DFT results

## VIr2Rh [No. 123], (110)-plane biaxial strain: +1%
BEEF-vdW results
average volume per atom: 14.3 Å³ per atom

## Ba3Ga3Ge2SbO14 [No. 150]
MACE-MPA-0 (machine-learned potential) results
average volume per atom: 15.2 Å³ per atom

## Cu2HgPbS4 [No. 121]
r2SCAN results
average volume per atom: 22.2 Å³ per atom

## ordered Sn0.0625Ge0.75Si0.1875 [No. 156], (0001)-plane biaxial strain: -3%
r2SCAN results
average volume per atom: 21.8 Å³ per atom

## AuCuInGaTe2Se2 [No. 1]
PBE0 results
average volume per atom: 27.4 Å³ per atom

## ordered Ge0.5Si0.5O2 [No. 65]
vdW-DF2 results
average volume per atom: 9.3 Å³ per atom

## ZnTlAlSe2STe [No. 1]
r2SCAN+rVV10 results
average volume per atom: 26.5 Å³ per atom

## Cr2Ir [No. 227]
r2SCAN results
average volume per atom: 12.1 Å³ per atom

## SbB3N4 [No. 115]
optB86b-vdW results
average volume per atom: 8.3 Å³ per atom

## Mn3ZnC [Pm-3m], -2.4% biaxial strain in the (110) plane
MACE-MPA-0 (machine-learned potential) results
average volume per atom: 11.2 Å³ per atom

## tetragonal scheelite BiVO4 [I41/a]
r2SCAN results
average volume per atom: 12.7 Å³ per atom
experimental value: BiVO4 (Pbcn): volume = 13.51 Å³/atom (diffraction)

## CaSn2 [No. 164], uniaxial [11-20] strain of +3%
LDA results
average volume per atom: 28.5 Å³ per atom

## rhombohedral Ba2BiSbO6
GAM results
average volume per atom: 16.3 Å³ per atom
experimental value: volume = 15.66 Å³/atom (diffraction)

## Ba4BiAsO8 [No. 65]
r2SCAN-L results
average volume per atom: 16.8 Å³ per atom

## rutile VO2
HSE12s results
average volume per atom: 9.6 Å³ per atom
experimental value: volume = 9.77 Å³/atom (diffraction)

## SrGaAs [No. 156]
revTPSS results
average volume per atom: 25.8 Å³ per atom